Calculated properties

CsNO3 (R3m) / r2SCAN+rVV10 / volume: 17.8 Å³/atom; vs experiment: CsNO3 (P31): volume = 18.00 Å³/atom (diffraction)